{"compound": "NaCaBi₂", "space_group": "P4/mmm", "method": "r²SCAN", "volume [Å³ per atom]": 29.2}
{"compound": "BaAgIn₄", "space_group": "Cmcm", "method": "r²SCAN", "shear modulus [GPa]": 22, "Young's modulus [GPa]": 56}
{"compound": "Ba₂In₂O₅", "space_group": "Ima2", "method": "r²SCAN", "magnetic moment [μB per atom]": 0.00}
{"compound": "Fe₃Al₂Si₃", "space_group": "P-1", "method": "r2SCAN+rVV10", "shear modulus [GPa]": 135, "Young's modulus [GPa]": 326, "measured": "shear modulus 102 GPa (polycrystal, 98% dense, ultrasonic sound velocities), Young's modulus 249 GPa (polycrystal, 98% dense, ultrasonic sound velocities)"}